Simulation summary

compound	symmetry	system	method	remark	result	lab value
(20-21)-oriented WC-type molybdenum monocarbide surface	-	-	r2SCAN	-	γ_surf 3.41 J m⁻²	-
Ge3ScTe6	P2_1/m, No. 11	-	r2SCAN+rVV10	-	average volume per atom 29.2 Å³ per atom	-
copper(I) arsenide	Pmmn, No. 59	-	r2SCAN	-	ΔHf 0.06 eV per atom	Cu3As (phase not stated): formation enthalpy = -2.8 kcal/mol, or -0.0304 eV/atom (298 K)
Sr2PdGe	Amm2	-	r2SCAN, harmonic	-	lowest Γ-point optical phonon frequency (r2SCAN, negative if imaginary) 51 cm⁻¹; highest optical phonon frequency at the Gamma point calculated with r2SCAN without LO/TO splitting 207 cm⁻¹; minimum r2SCAN phonon frequency at cell-doubling zone-boundary points (negative if imaginary) 38 cm⁻¹; wavenumber of the largest imaginary mode at the r²SCAN level (written as negative, 0 if absent) 0 cm⁻¹; ω_max (r2SCAN) 207 cm⁻¹; r²SCAN mean phonon frequency 103 cm⁻¹	-
BeCu4Er	R3m, No. 160	-	r2SCAN	-	ΔHf -0.21 eV per atom	-
GdMn3V4O12	Im-3	-	r2SCAN+U	-	ΔHf -2.55 eV per atom	-
(101)-oriented calcium scandium oxide surface	Pnma, No. 62	-	r2SCAN	-	γ_surf 1.50 J m⁻²	-
Cu8Li6Mo12O48Zn	P1, No. 1	-	r2SCAN	the magnetic order is undecided	maximum on-site magnetic moment 0.68 μB; saturation magnetization 0.00 T; ferromagnetic stabilization energy relative to the lowest competing magnetic order -11 meV per magnetic atom	-
Hf3Ru4Ta	P4/mmm, No. 123	-	r2SCAN	-	average volume per atom 16.5 Å³ per atom	-
(211)-oriented Mo3NZn2 surface	P4_132, No. 213	-	r2SCAN	-	vacuum work function 4.08 eV	-
LiNbO3-type zinc tin trioxide	R3c, No. 161	-	r2SCAN	-	high-frequency dielectric constant ε∞ (r2SCAN) 4.30	-
B4La2O9	P-1, No. 2	-	r2SCAN	-	mass density 4.99 g/cm^3; E_compound − E_competing phases 8 meV per atom; energy of cohesion 6.94 eV per atom	-
F48Ga8RuTa7	P1, No. 1	-	r2SCAN	-	modulus of elasticity in shear 7 GPa; Young modulus 16 GPa	-
GdYAl4	F-43m	-	r2SCAN	-	E_surf for the lowest-energy termination of the most easily formed face 1.42 J m⁻²	-
CoNi3Si8	Pm-3m, No. 221	-	RPBE	on (111)	EDL capacitance calculated with the RPBE functional 14.0 μF/cm²; potential of zero charge (RPBE) -0.04 V	-
Sc5SiTe5	C2/m, No. 12	-	PBEsol	-	ΔHf -1.16 eV per atom	-
Na4HgO3	C2/c	(13-1) surface	the study of adsorption in HSE06 (starting from r2SCAN's structures)	at this coverage	H adsorption energy (HSE06) -0.74 eV	-
CuIn5Te8	P-42m	-	HSE06	-	calculated VBM–CBM gap 1.08 eV	CuIn5Te8 (alloy, I-42m): band gap = 0.94 eV (UV-vis absorption)
(101)-oriented Pt2Si2Th surface	P4/nmm, No. 129	-	r2SCAN	-	vacuum work function 3.29 eV	-
NaSr5Ge5N2	Pmmn	-	r2SCAN	-	mass density 4.38 g/cm^3; E_compound − E_competing phases 18 meV per atom; energy of cohesion 3.68 eV per atom; density of states at the Fermi energy 0.26 per eV per atom	-
(010)-oriented Cu2HgSe2SiTe2 surface	P1, No. 1	-	r2SCAN	-	γ_surf 0.29 J m⁻²	-
FeNi2Se4	C2/m, No. 12	-	r2SCAN	-	E_form of the lowest-energy stoichiometric antisite pair 0.50 eV	-
ordered RhIn0.2Al0.8	P4/mmm, No. 123	-	r2SCAN	-	mass density 8.82 g/cm^3; E_compound − E_competing phases 4 meV per atom; energy of cohesion 5.43 eV per atom; density of states at the Fermi energy 0.26 per eV per atom	-
AlCr4	I4/m, No. 87	-	r2SCAN	-	ΔHf -0.11 eV per atom	-